Crystal & Symmetry & System & Theory & Remark & Result & measured \\
\hline
V4Al & R-3m & - & r2SCAN & - & formation energy per atom -0.21 eV per atom & - \\
Ba3MgS4 & I-43m & - & HSE06 & - & computed minimum direct band gap 3.35 eV & - \\
Sm2CoCrO6 & P2_1/m & - & r2SCAN & 4f moments left out & total magnetic moment per atom 0.00 μB per atom & - \\
Rb2RhF6 & P-3m1 & - & r2SCAN & - & highest magnetic moment on any atom 0.59 μ_B; magnetization 0.00 T; energy gain of the FM state over the most stable alternative spin configuration -2 meV per magnetic atom & - \\
Bi2O2IBr & P4/nmm & - & HSE06+D3 & - & computed band gap 2.41 eV & Bi2O2IBr (alloy, P4/nmm): band gap = 1.86 eV (optical absorption edge) \\
NaGdSiSe4 & Pnma & U: 5, valence: 3 & r2SCAN+U, with Gd³⁺ and U = 5 eV & - & position of the highest occupied 4f level (r2SCAN+U) -7.7 eV; lowest empty 4f level in r2SCAN+U 4.3 eV & - \\
La2BeO4 & P2_1/m & - & HSE06 & - & computed band gap 5.57 eV & - \\
Pd5InSe & P4/mmm & - & r2SCAN & - & D_calc 10.41 g/cm^3; E_hull (compound itself excluded from the hull) 1 meV atom⁻¹; cohesion energy 4.04 eV per atom; total DOS at the Fermi energy 0.46 per eV per atom & - \\
Cs3LiAu4 & Pmmn & - & r2SCAN & - & total magnetic moment per atom 0.00 μB per atom & - \\
VAlB & Cmcm & - & PBE & - & formation energy per atom -0.53 eV per atom & - \\
Ca2FeSeCl4 & P-1 & double counting: following, kelvin: 600 & PBEsol+DMFT at 600 K, paramagnetic & - & Eg (DMFT, paramagnetic) 1.2 eV; largest persistent on-site moment along one axis in the paramagnetic DMFT solution 3.8 μ_B; largest equal-time local moment along one axis in DMFT 3.80 μ_B & - \\
LiRhAs & P63/mmc & - & r2SCAN & - & average volume per atom 14.1 A^3/atom & - \\
BeAl2GeO6 & P2_1 & - & r2SCAN & - & average volume per atom 8.6 A^3/atom & - \\
MoAl5 & R-3c & - & r2SCAN & - & formation energy per atom -0.26 eV per atom & - \\
manganese(II) oxide & Pbca & - & PBE+U & - & highest magnetic moment on any atom 4.03 μ_B; magnetization 0.00 T; energy gain of the FM state over the most stable alternative spin configuration -108 meV per magnetic atom & MnO (Fm-3m): ordered moment = 5 μB (for Mn, neutron diffraction) \\
Eu2ScTaN4 & P2/m & - & r2SCAN & - & formation energy per atom -1.58 eV per atom & - \\
Rb6OBr2 & Fm-3m & - & r2SCAN+rVV10 & - & formation energy per atom -1.13 eV per atom & - \\
Ba3Sc4O9 & R-3 & - & r2SCAN & - & average volume per atom 14.4 A^3/atom & - \\
LiBaI3 & Imma & - & HSE06 & - & computed band gap 4.08 eV & - \\
AgMo2O6 & Pmmn & - & r2SCAN & - & computed band gap 0.00 eV & - \\
spinel Cu2GeO4 & I4_1/amd & - & r2SCAN & - & average volume per atom 10.8 A^3/atom & - \\
Fe3As & Pm-3m & - & r2SCAN & - & formation energy per atom -0.05 eV per atom & - \\
Mn2CrO4 & Fd-3m & - & r2SCAN & - & D_calc 4.89 g/cm^3; cohesion energy 5.04 eV per atom & - \\
Fr3MnO4 & P2_1/m & - & r2SCAN+U & - & average volume per atom 24.3 A^3/atom & - \\